First-principles data

zirconium niobium vanadium nitride (ZrNbVN3) (P6_322)
functional: PBEsol+DMFT
calculated bandgap energy: 0.00 eV

strontium copper germanide (Sr2CuGe) (R3m)
functional: LAK
calculated bandgap energy: 0.00 eV

Bi5SbWO12 (P1), under biaxial strain of +1.5% in the (010) plane
functional: r2SCAN meta-GGA
calculated bandgap energy: 2.62 eV

hafnium titanium aluminum carbide (HfTi2AlC4) (Pmmm)
functional: DFT-LDA
calculated bandgap energy: 0.00 eV

AgAuSn8 (C222)
functional: MS-B86bl
calculated bandgap energy: 0.00 eV

magnesium tin selenide (Mg2SnSe4) (I-42m)
functional: DFT (PBEsol)
calculated bandgap energy: 1.57 eV

Hf4C2AsSe (P-6m2)
functional: BEEF-vdW
calculated bandgap energy: 0.00 eV

GaAl3BP5 (R3m), on the lattice of GaAl3BAs5
functional: r2SCAN meta-GGA
calculated bandgap energy: 0.92 eV

Sn2CAs4 (Aea2)
functional: vdW-DF2
calculated bandgap energy: 0.00 eV

Hg3ZnSTe3 (R3m), under biaxial strain of -1.2% in the (11-20) plane
functional: DFT (PBEsol)
remark: doubtful: the gap is so narrow that the bands may be crossed or inverted
calculated bandgap energy: 0.03 eV

β-Ga2Se3 (Cc)
functional: optB88-vdW
calculated bandgap energy: 0.90 eV
measured: band gap 2.04 eV (β, 77 K, indirect, electroabsorption)

intermetallic IrNiSn4 (R-3m)
functional: r2SCAN+rVV10
calculated bandgap energy: 0.00 eV

Ba6MgZnO8 (R32)
functional: DFT-LDA
calculated bandgap energy: 2.02 eV

In2Al2P3Sb (R3m), fixed Ga2Al2P3Sb cell
functional: DFT-LDA
calculated bandgap energy: 0.29 eV

magnesium orthosilicate (P-3m1)
functional: HSE06 hybrid DFT
calculated bandgap energy: 6.68 eV
measured: Mg2SiO4 (forsterite, Pnma): band gap 8.7 eV (300 K, normal-incidence specular reflectance)

Mg2Cd2Zn2Te5S (C2)
functional: DD-r2SCANH
calculated bandgap energy: 2.47 eV

intermetallic Mg3Ca (I4/mmm)
functional: vdW-DF-cx
calculated bandgap energy: 0.00 eV

intermetallic ReIr5 (Cmmm), under biaxial strain of +1.5% in the (001) plane
functional: DFT (PBEsol)
calculated bandgap energy: 0.00 eV

intermetallic VZn2Al (P4/mmm)
functional: HSE06 hybrid DFT
calculated bandgap energy: 0.00 eV

sodium lithium silver iodide (NaLi2AgI4) (I-42m), uniaxial strain ∥ [110]: -4.5%, transverse dimensions constant
functional: PBEsol+D3(BJ)
calculated bandgap energy: 2.98 eV

indium vanadium selenide (InVSe2) (P-6m2), strained +0.75% in shear between [0001] and [1-100]
functional: HSE06 hybrid DFT
calculated bandgap energy: 0.00 eV

DyMn2O6 (P-31m)
functional: DFT (PBEsol)
remark: not the ground state
calculated bandgap energy: 0.00 eV

LaBiO4 (I41/a), on the lattice of LaSbO4
functional: DD-r2SCANH
calculated bandgap energy: 3.40 eV

B1 scandium nitride
functional: WC
calculated bandgap energy: 0.00 eV
measured: band gap 0.9 eV

tellurium trioxide (R-3c), at 2 GPa
functional: sX-LDA
calculated bandgap energy: 2.88 eV
measured: TeO3 (R-3c) at ambient pressure: band gap 3.1 eV (reanalysis of a published diffuse reflectance spectrum)

ordered Cd0.6Mg0.4Se (R3m)
functional: r2SCANh
calculated bandgap energy: 2.05 eV

Y2Ni4Ge2SbAs (Amm2)
functional: PBEsol+DMFT
calculated bandgap energy: 0.00 eV

strontium tin sulfide (SrSnS2) (P2_1/m)
functional: HSE06 hybrid DFT
calculated bandgap energy: 0.89 eV

VCoGe (F-43m)
functional: DFT (PBEsol)
calculated bandgap energy: 0.68 eV

intermetallic TaIrGa5 (P4/mmm)
functional: DFT (PBEsol)
calculated bandgap energy: 0.00 eV

TaNiGe2 (P4/mmm)
functional: HISS
calculated bandgap energy: 0.00 eV

intermetallic Zr2AgGa (Fm-3m)
functional: N12-SX
calculated bandgap energy: 0.00 eV